First-principles data

RuPt (space group Pmma)
functional: PET-OMat-S (machine-learned potential)
volume: 14.7 A^3/atom

InB3Sb2As2 (space group Amm2), -3% biaxial strain in the (001) plane
functional: r2SCAN+D3(BJ)-ATM
volume: 18.5 A^3/atom

Mn2OsSi (space group F-43m)
functional: HSE06 hybrid DFT
remark: not the ground state
volume: 13.7 A^3/atom

carborundum (space group P-6m2), uniaxial strain ε = -0.5% along [11-20]
functional: DFT-LDA
volume: 13.1 A^3/atom
expt.: unstrained SiC (27-layer polytype, R3m): volume = 10.34 Å³/atom (diffraction)

magnesium germanium nitride (space group R-3m)
functional: r2SCAN meta-GGA
volume: 9.4 A^3/atom

monoclinic tungstia (space group P2_1/c), uniaxial strain ε = +2% along [010]
functional: r2SCAN meta-GGA
volume: 13.5 A^3/atom
expt.: unstrained WO3 (P21/c): volume = 13.22 Å³/atom (diffraction)

NiZn5 (space group R32)
functional: r2SCAN+rVV10
volume: 12.8 A^3/atom

In7PAs6 (space group R3m)
functional: DFT (PBEsol)
volume: 27.8 A^3/atom

CaPt2BP (space group I4mm)
functional: MS-B86bl
volume: 14.8 A^3/atom

W5Ag (space group Cmmm), biaxially strained by +2% in the (001) plane
functional: EAM (force field)
volume: 16.8 A^3/atom

InGa2BSb4 (space group R3m)
functional: MACE-MPA-0 (machine-learned potential)
volume: 28.4 A^3/atom

rock-salt magnesium monosulfide (space group Fm-3m)
functional: r2SCAN meta-GGA
volume: 17.5 A^3/atom
expt.: volume = 17.61 Å³/atom (diffraction)

Al3InS6 (space group Cm)
functional: HSE06 hybrid DFT
volume: 25.8 A^3/atom

B2 potassium hydride, biaxially strained by +1.2% in the (001) plane
functional: HSE06 hybrid DFT
volume: 20.0 A^3/atom
expt.: unstrained KH (Fm-3m): volume = 23.15 Å³/atom (diffraction)

MgSnSe2 (space group R-3m)
functional: BEEF-vdW
volume: 25.2 A^3/atom

CsK2I3 (space group P-3m1)
functional: DFT (PBEsol)
volume: 46.9 A^3/atom

HfZr3P4 (space group Pm-3m)
functional: HSE06 hybrid DFT
volume: 18.1 A^3/atom

trilithium niobate (space group I4/mmm), biaxially strained by -0.75% in the (110) plane
functional: PET-OMat-S+D3(BJ) (machine-learned potential)
volume: 8.8 A^3/atom
expt.: unstrained Li3NbO4 (C2/m): volume = 9.39 Å³/atom (20 K, diffraction)

ScInAl2N4 (space group R-3m), at 7.5 GPa
functional: PET-OMat-S+D3(BJ) (machine-learned potential)
volume: 9.7 A^3/atom

LuBiO3 (space group R-3), at 6 GPa
functional: DFT (PBEsol)
volume: 13.8 A^3/atom

CdZn3Se4 (space group R3m)
functional: DFT-LDA
volume: 23.2 A^3/atom

MgY3C (space group Pm-3m), uniaxial strain ε = +3% along [110]
functional: HSE06 hybrid DFT
volume: 25.3 A^3/atom

Y2ScRh3Ni3In3 (space group Imm2), -0.5% biaxial strain in the (010) plane
functional: r2SCAN meta-GGA
volume: 16.9 A^3/atom

MgHg4S4Se (space group R3m), biaxially strained by +1.6% in the (0001) plane
functional: HSE06 hybrid DFT
volume: 26.5 A^3/atom

IBrCl2 (space group P-1), at 2 GPa
functional: HSE06+D3
volume: 29.0 A^3/atom

MgLa2Zn (space group P4/mmm)
functional: r2SCAN meta-GGA
volume: 28.9 A^3/atom

HfZrS3Te (space group P3m1), biaxially strained by +0.75% in the (0001) plane
functional: optB88-vdW
volume: 24.9 A^3/atom

Ge5C3 (space group Cm), biaxially strained by +1% in the (001) plane
functional: GFN1-xTB (tight binding)
volume: 15.6 A^3/atom

BaCu2As2 (space group P4/nmm)
functional: DFT-LDA
volume: 18.7 A^3/atom

Li2CaThTe4 (space group P2/m)
functional: r2SCAN meta-GGA
volume: 30.5 A^3/atom

La5Ga (space group Cmmm)
functional: r2SCAN+D3(BJ)-ATM
volume: 31.4 A^3/atom

BaCaBO3F (space group P-6)
functional: MS1
volume: 15.2 A^3/atom